[mBJ] monoclinic Sc₃InN₄ (#12): theoretical largest Eg near the Fermi energy = 1.625 eV, theoretical energy gap between occupied and unoccupied states = 1.625 eV
[r2SCAN] rock-salt KCl (Fm-3m), (110) surface, 15.8 Å film: theoretical smallest direct gap = 5.160 eV; vs observed: bulk KCl (Fm-3m): band gap = 8.1 eV (threshold of recombination-luminescence excitation)
[PBE] (100)-oriented orthorhombic Pt₂GeSi surface (#31), film thickness 5.5 Å: surface energy = 1.23 J/m^2
[LDA] diamond-cubic Ge (Fd-3m): density of states within about 0.4 eV of the Fermi energy = 0.038 states/eV per atom
[PBE] (001)-oriented tetragonal TiAu₄ surface (#87), film thickness 5.9 Å: vacuum work function = 4.40 eV
[PBE] GeSb₂S₂Te₂, neutral S-on-Te antisite (S_Te) (next to 3 Sb) in a sheet, simulation box of 28 atoms (remark: doubtful): E_vac − E_VBM = 5.13 eV
[revPBE] Cu3Au-type Ni₃Pt: density of states within about 0.2 eV of the Fermi energy = 1.587 states/eV per atom, Fermi velocity averaged over the Fermi surface = 2.571 10⁵ m/s, spin polarization P close to the Fermi level = -69.43 %, maximum spin magnetic moment on a single atom = 0.769 μB
[r2SCAN] tetragonal TaSiAs (#129): density of states within about 0.4 eV of the Fermi energy = 0.233 states/eV per atom
[r2SCAN] (100)-oriented orthorhombic W₂MoGe₂Si₄ surface (#42), film thickness 4.6 Å: vacuum work function = 4.70 eV
[PBEsol] monoclinic Hf₂GeSi₃N₈ (#6): electron effective mass m* = 0.51 mₑ
[r2SCAN] hexagonal CsMgBr₃ (#194): ω_max(Γ) of the simulation cell = 327.4 1/cm
[HSE06+D3(BJ)-ATM] 2H-GaCuO₂: theoretical largest Eg near the Fermi energy = 2.285 eV, theoretical energy gap between occupied and unoccupied states = 2.285 eV; vs observed: GaCuO2 (phase not stated): optical gap = 3.6 eV (direct absorption edge, at F and L points)